{"formula": "InTe", "sg": "P-6m2", "xc": "HSE06@PBE", "calculated band gap [eV]": 0.9, "experiment": "InTe (I4/mcm): band gap = 0.22 eV (polycrystal, optical absorption)"}
{"formula": "ordered PdGe0.5Si0.5", "sg": "Pmn21", "xc": "rev-vdW-DF2", "calculated band gap [eV]": 0.0}
{"formula": "layered LiCoO2(11-20) surface", "case": "5.6 Å thick", "xc": "PBE", "calculated band gap [eV]": 0.0}
{"formula": "In2AlP2Sb(0 1 0) surface", "sg": "Imm2", "case": "8.5 Å thick", "xc": "PBEsol", "calculated band gap [eV]": 0.5}
{"formula": "PbGeSSe", "sg": "Pmn21", "xc": "LDA", "calculated band gap [eV]": 0.3}
{"formula": "face-centered cubic Pt(1 1 0) surface", "case": "5.6 Å thick", "xc": "PBEsol", "calculated band gap [eV]": 0.0, "experiment": "bulk Pt (Fm-3m): band gap = 0 eV (a metal, no gap)"}
{"formula": "K2S3", "sg": "Cmc21", "xc": "PBE0@PBE", "calculated band gap [eV]": 3.0}
{"formula": "MnBi2Te4", "sg": "R-3m", "case": "two-dimensional structure, thickness of 2 layers", "xc": "rev-vdW-DF2", "calculated band gap [eV]": 0.5, "experiment": "MnBi2Te4 (R-3m): band gap = 0.06 eV (film, 2 layers, 7 eV laser ARPES)"}
{"formula": "Al2InGaTe4", "sg": "I222", "xc": "HSE03", "calculated band gap [eV]": 0.0}
{"formula": "NaLiO8Cl2(0 1 0) surface", "sg": "Amm2", "case": "6.8 Å thick", "xc": "PBE", "calculated band gap [eV]": 5.4}
{"formula": "SiO2(1 0 0) surface", "sg": "P21", "case": "4.4 Å thick", "xc": "PBE", "calculated band gap [eV]": 5.4, "experiment": "bulk SiO2 (phase not stated): band gap = 8.95 eV"}
{"formula": "InGaS2", "sg": "Pmn21", "case": "(100) surface, 5.7 Å film", "xc": "LAK", "calculated band gap [eV]": 1.0}
{"formula": "BaGa2As2(0 1 0) surface", "sg": "P21/c", "case": "15.2 Å thick", "xc": "PBE0@PBE", "calculated band gap [eV]": 1.7}
{"formula": "TiVSi4(0 1 0) surface", "sg": "P21/m", "case": "7.1 Å thick", "xc": "LDA", "calculated band gap [eV]": 0.0}
{"formula": "2H-LaBr2", "case": "two-dimensional structure, 1-layer", "xc": "PBE+D3", "calculated band gap [eV]": 0.0}
{"formula": "Janus PtSSe", "sg": "P3m1", "case": "sheet, 4 layers", "xc": "LDA", "calculated band gap [eV]": 0.0}
{"formula": "AuIn4", "sg": "C2/m", "xc": "r2SCAN+rVV10", "calculated band gap [eV]": 0.0}
{"formula": "TeSe3", "sg": "Cmmm", "xc": "rev-vdW-DF2", "calculated band gap [eV]": 0.0}
{"formula": "ordered Sn0.5Si0.5O2(0 1 0) surface", "sg": "Cmmm", "case": "13.0 Å thick", "xc": "PBE0@PBE", "calculated band gap [eV]": 3.8}
{"formula": "AlGa7N8", "sg": "P3m1", "xc": "PBE0@PBE", "calculated band gap [eV]": 4.1}
{"formula": "ordered Mg0.5Zn0.5O", "case": "film, in (110) orientation,, t_film ≈ 8 Å, surface ∥ parent {100}_cubic, outermost Zn → Ge", "xc": "PBEsol", "calculated band gap [eV]": 2.0}
{"formula": "defect chalcopyrite CdIn2Se4", "xc": "revPBE", "calculated band gap [eV]": 1.0, "experiment": "band gap = 1.3 eV (β, indirect, absorption edge)"}
{"formula": "AlIn5P2As3Sb", "sg": "Cm", "xc": "B3LYP", "calculated band gap [eV]": 0.8}
{"formula": "LiSi2N3", "sg": "Cmc21", "xc": "HSE06@PBE", "calculated band gap [eV]": 6.6, "experiment": "optical gap = 6.4 eV (the energy of exciton creation, at an unstated temperature, by diffuse reflectance)"}
{"formula": "Sc2Se3", "sg": "Pnma", "case": "(010) surface, 3.8 Å film", "xc": "HSE06", "calculated band gap [eV]": 3.1, "experiment": "bulk Sc2Se3 (Fddd): band gap = 2.13 eV"}
{"formula": "IrCuAl4", "sg": "R-3m", "xc": "r²SCAN", "calculated band gap [eV]": 0.0}
{"formula": "MoSTe", "sg": "R3m", "case": "two-dimensional structure, 1-layer", "xc": "LDA", "calculated band gap [eV]": 1.2}
{"formula": "ordered Hf0.25Ti0.75", "case": "film, in (0001) orientation,, ~9 Å thick", "xc": "PBEsol", "calculated band gap [eV]": 0.0}
{"formula": "PdPt3As8", "sg": "R-3", "xc": "PBEsol", "calculated band gap [eV]": 0.0}
{"formula": "MnFe", "case": "(101) film, about 8 Å thick ({111} on the underlying cubic axes), with Pt for the outermost Mn", "xc": "PW91", "remark": "doubtful", "calculated band gap [eV]": 0.0}
{"formula": "Cs2Pb2Cl3I3", "sg": "Pmmm", "xc": "PBEsol", "calculated band gap [eV]": 1.3}
{"formula": "Sb2S3", "sg": "C2/m", "case": "two-dimensional structure, thickness of 2 layers", "xc": "PBE+D3(BJ)", "calculated band gap [eV]": 1.1, "experiment": "bulk Sb2S3 (Pnma): band gap = 1.62 eV"}